Simulation summary

LDA gives ScHfP2 (R-3m) an enthalpy of formation of -1.51 eV atom⁻¹.

PBEsol predicts that tetragonal NiHf₄Ge (No. 97) has an enthalpy of formation of -0.49 eV atom⁻¹.

PET-OMat-S (machine-learned potential) gives tetragonal La₂Sr (No. 139) an enthalpy of formation of 0.06 eV atom⁻¹.

MACE-MPA-0 (machine-learned potential) gives trigonal Co₄Cu₃Ge₂ (No. 164) an enthalpy of formation of -0.01 eV atom⁻¹.

HSE06 predicts that W2TiMoTe8 (Pmm2) (remark: doubtful: it includes the strain energy of another functional's geometry) has an enthalpy of formation of -0.29 eV atom⁻¹.

RPA@r²SCAN predicts that tetragonal KN₃ (No. 123) has an enthalpy of formation of 0.00 eV atom⁻¹. Measurements on KN3 (I4/mcm) find a formation enthalpy of -1.7 kJ/mol (298 K, tabulated standard enthalpy of formation).

AM05 predicts that rhombohedral ZrSeH₂ (No. 160) has an enthalpy of formation of -0.83 eV atom⁻¹.

r2SCAN predicts that Co2NiZnN (P4/mmm) has an enthalpy of formation of -0.10 eV atom⁻¹.

LDA predicts that BiZnAsO (R-3m) (remark: doubtful: it includes the strain energy of another functional's geometry) has an enthalpy of formation of -0.52 eV atom⁻¹.

vdW-DF predicts that monoclinic PdCaO₃ (No. 12) has an enthalpy of formation of -1.66 eV atom⁻¹.

LDA gives VTa3Nb2C3 (P3m1) an enthalpy of formation of -0.57 eV atom⁻¹.

r2SCAN gives HgTe (P42/mnm) an enthalpy of formation of -0.15 eV atom⁻¹. As measured, HgTe (F-43m) has a formation enthalpy of -7.6 kcal/mol (298 K).

r2SCAN predicts that triclinic InPtNb₃Hf (No. 1) has an enthalpy of formation of -0.30 eV atom⁻¹.

HSE06 predicts that rhombohedral Ga₃In₂P₃As₂ (No. 160) has an enthalpy of formation of -0.39 eV atom⁻¹.

PBEsol predicts that orthorhombic TaAlPb₂O₆ (No. 25) has an enthalpy of formation of -2.27 eV atom⁻¹.

OFR2 predicts that Cr2IrAu5 (I4/mmm) has an enthalpy of formation of 0.10 eV atom⁻¹.